Task: estimate the GGA-PBEsol result for orthorhombic ordered Cd0.5Zn0.5S0.75Se0.25 in No. 35 (remark: without LO-TO splitting).
Answer: highest Γ-point phonon frequency 293 cm-1

Q: What does MACE-MPA-0 (machine-learned potential) give for monoclinic NbScSr2O6 in No. 12?
A: The V/N is 13.6 Å3/atom.

Task: estimate the GGA-PBEsol result for orthorhombic ordered Cd0.75Zn0.25Te in No. 25 (remark: without LO-TO splitting).
Answer: highest Γ-point phonon frequency 173 cm-1

Q: What does SevenNet-l3i5 (machine-learned potential) give for rhombohedral ordered PbS0.2Se0.6Te0.2 in No. 160 (remark: without LO-TO splitting)?
A: The highest Γ-point phonon frequency is 193 cm-1.

Task: estimate the GGA-PBEsol result for Ag2CdGeTe2Se2 in C2.
Answer: wavenumber of the lowest-lying optical phonon at the Brillouin zone centre (negative if imaginary) 27.38 cm-1

Q: What does GGA-PBEsol give for monoclinic AuAgSr2O4 in No. 12 (+1% biaxial strain in the (100) plane)?
A: The strain-induced change in total energy is 1.247 meV per atom and the average in-plane normal stress (+ tensile, − compressive) is 1.304 GPa.

Q: What does GGA-PBEsol give for monoclinic Lu4N2TeSSe in No. 8?
A: The Voigt–Reuss–Hill shear modulus is 41.75 GPa, the Young's modulus (Voigt–Reuss–Hill average) is 105.3 GPa, the ω_max(Γ) of the simulation cell is 667.0 cm-1, the energy relative to the composition-weighted average of Lu4N2S2Se and Lu4N2Te2Se in their C2/m forms is 21.92 meV per atom, the polycrystalline Poisson's ratio ν (Hill average) is 0.262 and the isotropic aggregate VP is 3.914 km/s.

Q: What does DD-RSH-CAM give for Ba4ZnCuO6 in C2/m?
A: The calculated band gap is 3.21 eV.

Q: What does r²SCAN+D3(BJ) give for RhAu in I41/amd (on the lattice of RhPt)?
A: The electronic DOS in a window of about ±0.2 eV centered on the Fermi energy is 0.709 states/eV per atom, the average vF is 4.393 10⁵ m/s, the spin polarization near the Fermi level is -39.41 % and the maximum local spin moment is 0.955 μB.

Q: What does GGA-PBEsol give for hexagonal CuAuCa2P2 in No. 187 (+1% biaxial strain in the (10-10) plane, other dimensions held)?
A: The electronic DOS in a window of about ±0.2 eV centered on the Fermi energy is 0.227 states/eV per atom, the strain-induced change in total energy is 2.082 meV per atom and the average in-plane normal stress (+ tensile, − compressive) is 1.693 GPa.

Q: What does DFT-LDA give for orthorhombic Ga2Te5 in No. 36?
A: The average electron effective mass is 0.28 m_e.

Task: estimate the r²SCAN result for NiAs2 in C2/c.
Answer: B0 89 GPa

Q: What does HSE give for roaldite (Fe4N)?
A: The total magnetic moment per atom is 2.26 μB/atom.
As measured, it has a saturation moment per atom of 1.8 μB (approximate, magnetometer).

Task: estimate the GGA-PBEsol result for 2H-AlP (at 1.5 GPa).
Answer: V/N 20.1 Å3/atom

Q: What does r²SCAN+D3(BJ) give for D022 Pt3V (+1.5% uniaxial strain along [110], other dimensions held)?
A: The total magnetic moment per atom is 0.26 μB/atom.
Experiment gives unstrained Pt3V (I4/mmm) a saturation moment per atom of 0.025 μB (4.2 K, high-field magnetization to 150 kOe).

Task: estimate the HSE result for orthorhombic GaLaO3 in No. 62 (+2.4% shear strain between [100] and [010]).
Answer: calculated band gap 5.46 eV
Experimentally, unstrained GaLaO3 (orthorhombic perovskite, Pnma) has a band gap of 4.4 eV.

Task: estimate the HSE result for tetragonal SnPb2SrO in No. 123.
Answer: elastic stiffness coefficient c44 29.10 GPa, polycrystalline Poisson's ratio ν (Hill average) 0.266, isotropic aggregate VP 3.397 km/s, polycrystalline shear wave velocity 1.918 km/s and elastic-constant Debye temperature TD 215.5 K

Task: estimate the GGA-PBEsol result for orthorhombic TiGeSi2O8 in No. 71 (+0.8% biaxial strain in the (001) plane).
Answer: wavenumber of the lowest-lying optical phonon at the Brillouin zone centre (negative if imaginary) 117.4 cm-1, average ε∞ 4.855 and directionally averaged long-wavelength refractive index 2.204

Q: What does GGA-PBEsol give for tetragonal AlCu8 in No. 139?
A: The B0 is 161 GPa.

Task: estimate the r²SCAN+SOC result for MoAgCu2 in Pmm2.
Answer: V/N 14.1 Å3/atom

Task: estimate the GGA-PBEsol result for CaBi2HfO6 in R3.
Answer: formation energy from the elements -2.30 eV/atom

Q: What does HSE give for Lu2IrNi3 in R-3m?
A: The wavenumber of the lowest-lying optical phonon at the Brillouin zone centre (negative if imaginary) is 84.55 cm-1.

Q: What does GGA-PBEsol give for monoclinic ZnMnSr2O2S2 in No. 8?
A: The V/N is 18.7 Å3/atom.

Task: estimate the HISS result for HfNi in P4/nmm.
Answer: V/N 16.3 Å3/atom